crystal & space group & method & volume [Å³ per atom] & expt. \\
\hline
intermetallic Sr$_6$AgMg & Fmmm & r2SCAN meta-GGA & 44 & - \\
GaSc2N3 & Imm2 & r2SCAN meta-GGA & 13 & - \\
intermetallic CaAu$_2$Al & Pnma & PET-OMat-S (machine-learned potential) & 21 & - \\
cadmium mercury zinc telluride (CdHg$_2$Zn$_2$Te$_5$) & I$\bar{4}$m2 & Stillinger-Weber (force field) & 32 & - \\
B4AlSbP2As2 & Imm2 & r2SCAN meta-GGA & 15 & - \\
In$_4$AsP$_3$S$_4$ & Cm & MACE-MPA-0 (machine-learned potential) & 22 & - \\
intermetallic Co$_2$Ni$_4$CuPt$_3$ & C2 & r2SCAN meta-GGA & 12 & - \\
chalcopyrite ZnGeSb$_2$ & I$\bar{4}$2d & HSE06 hybrid DFT & 29 & - \\
K$_4$InBr$_4$Cl & I4/m & HSE06 hybrid DFT & 36 & - \\
intermetallic Ru$_4$RhAl$_5$ & P4/m & DFT (PBEsol) & 13 & - \\
intermetallic CoCu$_2$ & P$\bar{6}$m2 & EAM (force field) & 12 & - \\
intermetallic ZrPdSn & Pnma & DFT (PBEsol) & 19 & ZrPdSn (F-43m): volume = 21.05 Å³/atom (diffraction) \\